First-principles data

formula; symmetry; functional; longitudinal wave velocity of the polycrystalline aggregate [km s⁻¹]; polycrystalline shear wave velocity [km s⁻¹]; Debye temperature (elastic) [K]; experiment
Li6CaCl8; Fm-3m; SevenNet-0 (machine-learned potential); 4.954; 2.806; 347.2; -
ordered AlAs₀.₅Sb₀.₅; Pmn2₁, No. 31; LDA; 5.240; 2.991; 337.5; -
B1 ZnSe; -; PBE+D3(BJ); 4.531; 2.467; 309.7; ZnSe (F-43m): longitudinal speed of sound 4.27 km/s (298 K), transverse speed of sound 2.46 km/s, Debye temperature 270 K (calorimetric, T to 0 limit, from fit to heat capacity data)
GaAlO3; Pm-3m; MACE-MPA-0 (machine-learned potential); 7.257; 3.921; 600.2; -
rock-salt SnSe; Fm-3m; SevenNet-0 (machine-learned potential); 3.529; 1.815; 199.8; "SnSe (Pnma): transverse speed of sound 1250 m/s (ultrasonic pulse echo); SnSe (phase not stated): Debye temperature 210 K (80 K); SnSe (α, Pnma): longitudinal speed of sound 2717 m/s, or 2.717 km/s"
FeCr2Te4; Fd-3m; MACE-MPA-0 (machine-learned potential); 3.312; 1.747; 196.4; FeCr2Te4 (C2/m): Debye temperature 199 K (single crystal, calorimetric, T^3 term of the heat capacity)
MnCo; Pm-3m; MACE-MPA-0 (machine-learned potential); 6.342; 3.640; 527.5; -
CaO (calcium oxide); -; PET-MAD-S 1.6 (machine-learned potential); 7.931; 4.808; 659.4; longitudinal speed of sound 8.118 km/s (rock salt, 298 K, Hill average of single-crystal constants, ultrasonic pulse), transverse speed of sound 4.932 km/s (rock salt, 298 K, Hill average of single-crystal constants, ultrasonic pulse), Debye temperature 673 K (rock salt, 298 K, from elastic constants, Hill average, pulse ultrasonics)